Hf2TiS3Se3 in Cm, sheet, 2 layers
functional: r²SCAN+D3(BJ)
conduction band minimum below the vacuum level: 5.47 eV

rhombohedral Sc₂SeTe₂ in R3̄m, nanosheet, 1L
functional: rev-vdW-DF2
conduction band minimum below the vacuum level: 5.10 eV

monoclinic In₄Te₂SeS in Cm, nanosheet, 2L
functional: rev-vdW-DF2
remark: doubtful
conduction band minimum below the vacuum level: 4.62 eV

rhombohedral ordered AlP₀.₄As₀.₆ (112̄0) surface in R3m, 4.0 Å slab
functional: PBE+D4
conduction band minimum below the vacuum level: 3.65 eV

Al2TeSe in R3m, sheet, 2 layers
functional: DFT-LDA
remark: doubtful
conduction band minimum below the vacuum level: 3.98 eV

CdCl2-type CoCl₂, nanosheet, 5L
functional: HSE03
conduction band minimum below the vacuum level: 4.22 eV

rhombohedral ordered In₀.₅Ga₀.₅S in R3m, nanosheet, 2L
functional: vdW-DF
remark: doubtful
conduction band minimum below the vacuum level: 4.89 eV

cubic RbCl (110) surface in Pm3̄m, 16.5 Å slab
functional: LAK
conduction band minimum below the vacuum level: 0.70 eV
experimental value: RbCl (Fm-3m): electron affinity 0.5 eV (film, photoelectric yield with synchrotron radiation)

SnSiGe2 in P3m1, (11-20) surface, 8.2 Å film, hydrogen-capped
functional: DFT-LDA
conduction band minimum below the vacuum level: 3.19 eV

orthorhombic CsBaI₃ (010) surface in Pnma, 5.2 Å slab
functional: PBE0@PBE
conduction band minimum below the vacuum level: 1.73 eV

monoclinic Na₂Ag₃Cl₅ (010) surface in C2/m, 7.9 Å slab
functional: r2SCAN meta-GGA
conduction band minimum below the vacuum level: 2.96 eV

orthorhombic In₂Al₃PAs₄ (010) surface in Imm2, 8.2 Å slab
functional: DFT (PBE)
conduction band minimum below the vacuum level: 4.00 eV

trigonal Pt₂S₂SeTe in P3m1, nanosheet, 1L
functional: PBE+D3(BJ)
remark: doubtful
conduction band minimum below the vacuum level: 5.08 eV

rhombohedral CdHgSSe (112̄0) surface in R3m, 4.2 Å slab
functional: DFT (PBEsol)
conduction band minimum below the vacuum level: 4.09 eV

ordered Cd₀.₅Zn₀.₅O, (112̄0) slab, thickness: approx. 8 Å, indexing: ordered cell, substitution: Mg for outermost Cd
functional: HSE06@PBE
conduction band minimum below the vacuum level: 4.33 eV

monoclinic LaTaO₄ (010) surface in P2/c, 5.7 Å slab
functional: r²SCAN+D3(BJ)-ATM
conduction band minimum below the vacuum level: 2.19 eV

wurtzite InAs in P63mc, (10-10) surface, 7.5 Å film
functional: DFT (PBEsol)
conduction band minimum below the vacuum level: 4.13 eV
experimental value: InAs (cubic, F-43m): electron affinity 4.9 eV

monoclinic Ga₃AlP₂As₂ (010) surface in Cm, 5.9 Å slab
functional: HSE06@PBE
conduction band minimum below the vacuum level: 4.76 eV

tetragonal Cd₃SSe₂ (100) surface in I4̄m2, 8.6 Å slab
functional: revPBE
conduction band minimum below the vacuum level: 4.14 eV

monoclinic ZnPS₃ in C2/m, nanosheet, 2L
functional: r²SCAN+D3(BJ)
conduction band minimum below the vacuum level: 3.60 eV

KBrF6 in R-3, (11-20) surface, 11.3 Å film
functional: HSE06@PBE
conduction band minimum below the vacuum level: 4.36 eV

tetragonal SrCaPBr (110) surface in P4/mmm, 12.3 Å slab
functional: PBEsol+D3(BJ)
conduction band minimum below the vacuum level: 2.88 eV

diamond cubic Si (110) surface in Fd3̄m, H-terminated 11.6 Å slab
functional: DFT (PBE)
conduction band minimum below the vacuum level: 3.70 eV

tetragonal ordered Mg₀.₇₅Zn₀.₂₅O (110) surface in P4/mmm, 4.2 Å slab
functional: HSEsol
conduction band minimum below the vacuum level: 1.99 eV